Simulation summary

Formula & Space group & System & Functional & Remark & Result & experiment \\
\hline
tetragonal Sc2TiInO & #123 & using the Sc2TiAlO cell parameters & HSE06 hybrid DFT & - & density of states N(E) averaged over approximately E$_{F}$ ± 0.2 eV 0.452 states/eV per atom; spin polarization P close to the Fermi level 2.73 %; largest local magnetic moment (spin contribution) 0.808 Bohr magnetons & - \\
Nb$_{3}$RuCN$_{2}$ & Immm & - & HSE06 hybrid DFT & - & density of states N(E) averaged over approximately E$_{F}$ ± 0.2 eV 0.462 states/eV per atom & - \\
L12 Fe$_{3}$Ga & - & - & optB86b-vdW & - & density of states N(E) averaged over approximately E$_{F}$ ± 0.2 eV 0.562 states/eV per atom; Fermi-surface average of v$_{F}$ 2.684 10⁵ m/s; spin polarization P close to the Fermi level -11.22 %; largest local magnetic moment (spin contribution) 2.321 Bohr magnetons & Fe3Ga (Fm-3m): ordered moment 1.7 μB (for Fe) \\
Ir$_{2}$Ni & P$\bar{3}$m1 & - & r²SCAN+SOC & - & density of states N(E) averaged over approximately E$_{F}$ ± 0.2 eV 1.114 states/eV per atom; largest local magnetic moment (spin contribution) 0.517 Bohr magnetons; maximum on-site orbital magnetic moment (absolute value) 0.016 Bohr magnetons & - \\
RuPt$_{2}$Zn & P4/mmm & - & optB88-vdW & - & density of states N(E) averaged over approximately E$_{F}$ ± 0.2 eV 0.991 states/eV per atom; Fermi-surface average of v$_{F}$ 3.549 10⁵ m/s & - \\
SrMg2La & P4/mmm & - & DFT (PBEsol) & - & density of states N(E) averaged over approximately E$_{F}$ ± 0.2 eV 0.939 states/eV per atom; isotropic shear modulus μ (Hill approximation) 17.86 GPa; Hill-averaged Young's modulus 44.03 GPa; single-crystal elastic constant C11 38.95 GPa; single-crystal elastic constant C12 25.82 GPa; single-crystal elastic constant C13 18.49 GPa & - \\
IrCuZn4 & P4/mmm & - & vdW-DF-cx & - & density of states N(E) averaged over approximately E$_{F}$ ± 0.2 eV 0.316 states/eV per atom & - \\
SrAgSi3 & I4mm & - & r2SCAN meta-GGA & - & density of states N(E) averaged over approximately E$_{F}$ ± 0.2 eV 0.210 states/eV per atom; unscreened plasma energy averaged over polarisation directions 5.348 eV; unscreened plasma energy in the basal plane 6.323 eV; Drude plasma frequency for light polarized along c 2.414 eV; ⟨ρλ⟩ (orientational average) 18.34 10⁻¹⁶ Ω m²; ρλ perpendicular to the c-axis 13.64 10⁻¹⁶ Ω m² & - \\
AuCa & Cmcm & - & DFT (PBEsol) & - & density of states N(E) averaged over approximately E$_{F}$ ± 0.2 eV 0.545 states/eV per atom; unscreened plasma energy averaged over polarisation directions 4.165 eV; ⟨ρλ⟩ (orientational average) 17.23 10⁻¹⁶ Ω m² & - \\
ordered Hf$_{0.5}$Ti$_{0.5}$Ge$_{2}$ & Amm2 & (001) biaxial strain, ε = +2.4% & DFT-LDA & - & density of states N(E) averaged over approximately E$_{F}$ ± 0.2 eV 0.352 states/eV per atom; strain energy E$_{s}$ 14.47 meV/atom; mean in-plane stress (negative in compression) 5.735 GPa & - \\
B2 VRu & Pm-3m & - & HSEsol & - & density of states N(E) averaged over approximately E$_{F}$ ± 0.2 eV 1.129 states/eV per atom; Fermi-surface average of v$_{F}$ 4.174 10⁵ m/s & - \\
TiNb$_{3}$B$_{4}$ & Pmm2 & - & DFT (PBEsol) & - & density of states N(E) averaged over approximately E$_{F}$ ± 0.2 eV 0.274 states/eV per atom; isotropic shear modulus μ (Hill approximation) 206.0 GPa; Hill-averaged Young's modulus 490.3 GPa; ν$_{H}$ 0.190; v$_{L}$ (polycrystal) 8.785 km s⁻¹; polycrystalline transverse sound velocity 5.435 km s⁻¹ & - \\
LaAgSb & I4$_{1}$md & - & r²SCAN+rVV10+SOC & - & density of states N(E) averaged over approximately E$_{F}$ ± 0.2 eV 0.600 states/eV per atom & - \\
Hf$_{2}$SiP$_{3}$ & P$\bar{4}$m2 & - & DFT (PBEsol) & - & density of states N(E) averaged over approximately E$_{F}$ ± 0.2 eV 0.257 states/eV per atom; unscreened plasma energy averaged over polarisation directions 4.025 eV; unscreened plasma energy in the basal plane 4.735 eV; Drude plasma frequency for light polarized along c 1.936 eV; ⟨ρλ⟩ (orientational average) 21.29 10⁻¹⁶ Ω m²; ρλ perpendicular to the c-axis 15.72 10⁻¹⁶ Ω m² & - \\
Ag$_{2}$HgPbSTe$_{3}$ & Cm & - & DFT-LDA & - & density of states N(E) averaged over approximately E$_{F}$ ± 0.2 eV 0.298 states/eV per atom; isotropic shear modulus μ (Hill approximation) 12.09 GPa; Hill-averaged Young's modulus 33.58 GPa; ν$_{H}$ 0.389; v$_{L}$ (polycrystal) 3.057 km s⁻¹; polycrystalline transverse sound velocity 1.306 km s⁻¹ & - \\
VCrB$_{2}$ & Amm2 & - & HSE06 hybrid DFT & - & density of states N(E) averaged over approximately E$_{F}$ ± 0.2 eV 0.349 states/eV per atom; Fermi-surface average of v$_{F}$ 4.961 10⁵ m/s & - \\
MoReS$_{3}$Te & P3m1 & - & DFT (PBEsol) & - & density of states N(E) averaged over approximately E$_{F}$ ± 0.2 eV 0.409 states/eV per atom & - \\
Cd$_{4}$Co & I4/m & (001) biaxial strain, ε = +2.25% & DFT-LDA & - & density of states N(E) averaged over approximately E$_{F}$ ± 0.2 eV 0.498 states/eV per atom & - \\
Au4Cr & I4/m & - & r2SCAN meta-GGA & not the ground state & density of states N(E) averaged over approximately E$_{F}$ ± 0.2 eV 0.389 states/eV per atom; spin polarization P close to the Fermi level 21.31 %; largest local magnetic moment (spin contribution) 3.921 Bohr magnetons & ordered moment 3.2 μB (Au4X structure, for Cr, literature magnetic measurement) \\
NbW$_{3}$CN$_{3}$ & Amm2 & - & HSE06 hybrid DFT & - & density of states N(E) averaged over approximately E$_{F}$ ± 0.2 eV 0.288 states/eV per atom & - \\
ordered Ta$_{0.6}$Nb$_{0.4}$N & P$\bar{6}$m2 & - & DFT (PBEsol) & - & density of states N(E) averaged over approximately E$_{F}$ ± 0.2 eV 0.075 states/eV per atom; isotropic shear modulus μ (Hill approximation) 245.8 GPa; Hill-averaged Young's modulus 598.5 GPa; single-crystal elastic constant C11 646.4 GPa; single-crystal elastic constant C12 217.8 GPa; single-crystal elastic constant C13 154.6 GPa & - \\
CaGeO & P4/nmm & in the unit cell of CaGeN & r2SCAN meta-GGA & - & density of states N(E) averaged over approximately E$_{F}$ ± 0.2 eV 0.246 states/eV per atom; unscreened plasma energy averaged over polarisation directions 5.939 eV; unscreened plasma energy in the basal plane 7.007 eV; Drude plasma frequency for light polarized along c 2.760 eV; ⟨ρλ⟩ (orientational average) 14.35 10⁻¹⁶ Ω m²; ρλ perpendicular to the c-axis 10.89 10⁻¹⁶ Ω m² & - \\
tetragonal GeP & - & - & DFT (PBEsol) & - & density of states N(E) averaged over approximately E$_{F}$ ± 0.2 eV 0.200 states/eV per atom; Fermi-surface average of v$_{F}$ 15.17 10⁵ m/s; isotropic shear modulus μ (Hill approximation) 60.97 GPa; Hill-averaged Young's modulus 148.8 GPa; single-crystal elastic constant C11 235.6 GPa; single-crystal elastic constant C12 55.04 GPa & - \\
TaTi$_{3}$CN & Cm & - & HSE06 hybrid DFT & - & density of states N(E) averaged over approximately E$_{F}$ ± 0.2 eV 0.539 states/eV per atom & - \\
ScBC & P6$_{3}$/mmc & - & DFT (PBEsol) & - & density of states N(E) averaged over approximately E$_{F}$ ± 0.2 eV 0.122 states/eV per atom; unscreened plasma energy averaged over polarisation directions 4.692 eV; unscreened plasma energy in the basal plane 4.714 eV; Drude plasma frequency for light polarized along c 4.649 eV; ⟨ρλ⟩ (orientational average) 17.86 10⁻¹⁶ Ω m²; ρλ perpendicular to the c-axis 18.32 10⁻¹⁶ Ω m² & - \\
NiCo$_{2}$SiGe & P$\bar{6}$m2 & under 6 GPa pressure & DFT-LDA & - & density of states N(E) averaged over approximately E$_{F}$ ± 0.2 eV 0.822 states/eV per atom & - \\
AgInGa & Ima2 & on the lattice of AgInSn & HSE06 hybrid DFT & - & density of states N(E) averaged over approximately E$_{F}$ ± 0.2 eV 0.380 states/eV per atom & - \\
Cu$_{8}$Ga & I4/mmm & - & WC & - & density of states N(E) averaged over approximately E$_{F}$ ± 0.2 eV 0.308 states/eV per atom & - \\
MgPt$_{2}$In & P4/mmm & in the unit cell of MgNi$_{2}$In & r²SCAN+SOC & - & density of states N(E) averaged over approximately E$_{F}$ ± 0.2 eV 0.373 states/eV per atom; Fermi-surface average of v$_{F}$ 7.720 10⁵ m/s & - \\
BaCd$_{2}$AuZn & I4mm & - & MS-B86bl & - & density of states N(E) averaged over approximately E$_{F}$ ± 0.2 eV 0.606 states/eV per atom & - \\
MoAl & Cmmm & - & MS1 & - & density of states N(E) averaged over approximately E$_{F}$ ± 0.2 eV 0.526 states/eV per atom; Fermi-surface average of v$_{F}$ 6.923 10⁵ m/s & - \\
Y$_{2}$PtTe & R3m & - & DFT (PBEsol) & - & density of states N(E) averaged over approximately E$_{F}$ ± 0.2 eV 0.346 states/eV per atom; Fermi-surface average of v$_{F}$ 3.207 10⁵ m/s; isotropic shear modulus μ (Hill approximation) 33.38 GPa; Hill-averaged Young's modulus 86.99 GPa; single-crystal elastic constant C11 105.4 GPa; single-crystal elastic constant C12 48.79 GPa & - \\